compound	space group	system	theory	remark	result	measured
Sb2S3	R-3m	atomically thin sheet, 3L	HSEsol	-	theoretical direct band gap 0.696 eV	bulk Sb2S3 (Pnma): smallest direct gap = 1.72 eV (single crystal, direct, optical absorption)
vacancy-ordered double perovskite Rb2PtCl6	-	-	PBE0@PBE	-	theoretical largest gap near E_F 4.024 eV; theoretical electronic gap between occupied and empty levels 4.024 eV	-
HgZnS2 (11-20)	R3m	film thickness 5.9 Å	HSE06@PBE	-	theoretical bandgap 2.5 eV	-
Ti5AlI2	I4/mmm	atomically thin sheet, thickness 1 layer	PBE+D3(BJ)	-	cleaving energy 0.4 J/m2	-
PdPb2	I4/mcm	(101) surface, 9.1 Å film	GGA-PBE	-	theoretical bandgap 0.0 eV	bulk PdPb2 (I4/mcm): band gap = 0 eV (a metal, no gap)
WZ InP	-	-	GGA-PBE	-	volume 26 Å^3/atom	InP (F-43m): volume = 25.27 Å³/atom (diffraction)
TaZrS4	P2/m	atomically thin sheet, 4L	GGA-PBEsol	-	work function 5.4 eV	-
Bi2Te2Se	R-3m	atomically thin sheet, 3L	PBE+D3(BJ)	-	theoretical bandgap 0.4 eV	Bi2Te2Se (R-3m): band gap = 0.3 eV (n-type)
SrCaPb2Ti4O12	I4/mmm	-	SevenNet-l3i5 (machine-learned potential)	-	largest normal-mode wavenumber at the simulation cell's Brillouin-zone center 803.8 cm-1	-
wurtzite MgTe	P6_3mc	V_Mg^{×} center, supercell of 36 atoms	GGA-PBE	-	average nearest-neighbor outward relaxation at the defect site -0.060 Å; maximum host-atom displacement 0.130 Å	-
Ga3Al2P5	Cm	Ge_P center (site 4 of 5), 1 in every 15 substituted	GGA-PBEsol	doubtful: it includes the strain energy of another functional's geometry	substitutional energy 2.1 eV	-
Cd2AsI	P3m1	sheet, 1 layer	LDA	-	cleaving energy 0.2 J/m2	-
Cd2SeTe	R3m	neutral Cd vacancy (next to 1 Se and 3 Te), 28-atom cell, from the pure elements	SevenNet-l3i5 (machine-learned potential)	-	formation enthalpy 1.7 eV	-
InGaAl2O6	Cm	-	GGA-PBE	doubtful: it includes the strain energy of another functional's geometry	excess enthalpy over a mechanical mixture of C2/m GaAlO3 and C2/m InAlO3 48.27 meV per atom	-
FeNiSe2	P-3m1	-	GGA-PBEsol	-	B_0 148 GPa	-
CuIn2 (010)	C2/m	film thickness 5.3 Å	GGA-PBE	doubtful	density of electronic states g(E) within roughly 0.2 eV on either side of the Fermi level 0.498 states/eV per atom	-
MoPO5	P4/n	-	GGA-PBEsol	-	a-axis lattice constant 6.221 Å; unit-cell parameter c 4.192 Å	a = 6.177, c = 4.293 Å
NiAg3	-	thin (111)-oriented layer, ca. 9 Å thick, outermost silver exchanged for copper	LDA	-	work function 4.9 eV	-
PdCo2 (10-10)	P6_3/mmc	film thickness 14.5 Å	GGA-PBE	-	work function 4.5 eV	-
Ga2SeS	R3m	atomically thin sheet, thickness 1 layer	HSE06@PBE	doubtful	valence band maximum below the vacuum level 6.7 eV	-
Sc	Fm-3m	-	PET-OMat-S (machine-learned potential)	-	B_0 49 GPa	Sc (hcp, P63/mmc): bulk modulus = 54.6 GPa
ThCo2Sn2	P4/nmm	(100) surface, 6.6 Å film	GGA-PBEsol	-	surface energy per unit area 1.5 J/m2	-
WSiC2	P6_3mc	V_C^{×} center (next to 1 Si and 3 W), supercell of 32 atoms	GGA-PBE	-	average nearest-neighbor outward relaxation at the defect site 0.051 Å; maximum host-atom displacement 0.601 Å	-
Si2SnGe	Pm	-	GGA-PBEsol	-	excess enthalpy over a mechanical mixture of Pm SiGe and Pm SiSn -3.232 meV per atom	-
monoclinic Ba2BiTaO6	-	-	GGA-PBEsol	-	formation energy per atom -2.6 eV per atom	-
SnO2	I4/m	Li_i^{×} center, 36-atom host supercell, O-rich regime	MACE-MPA-0+D3(BJ) (machine-learned potential)	-	formation enthalpy -2.6 eV	-
ZrMoP	P-62m	-	GGA-PBEsol	-	volume 16 Å^3/atom	-
zinc-blende GaSb	F-43m	-	GGA-PBE	-	B_0 44 GPa	bulk modulus = 56 GPa (polycrystal, 298 K)
SiGe2N4	P21/m	-	PET-OMat-S+D3(BJ) (machine-learned potential)	-	B_0 196 GPa	-
MgCdCu2O4	Pm	-	LDA	-	density of electronic states g(E) within roughly 0.4 eV on either side of the Fermi level 0.620 states/eV per atom; spin polarization near E_F -15.73 %; largest atomic spin magnetic moment 0.262 μB	-
YNbO4 (100)	P2_1	film thickness 10.2 Å	GGA-PBE	-	valence band maximum below the vacuum level 6.6 eV	-
ScAuGe (11-20)	P6_3mc	film thickness 4.3 Å	rev-vdW-DF2	doubtful: it includes the strain energy of another functional's geometry	surface energy per unit area 1.3 J/m2	-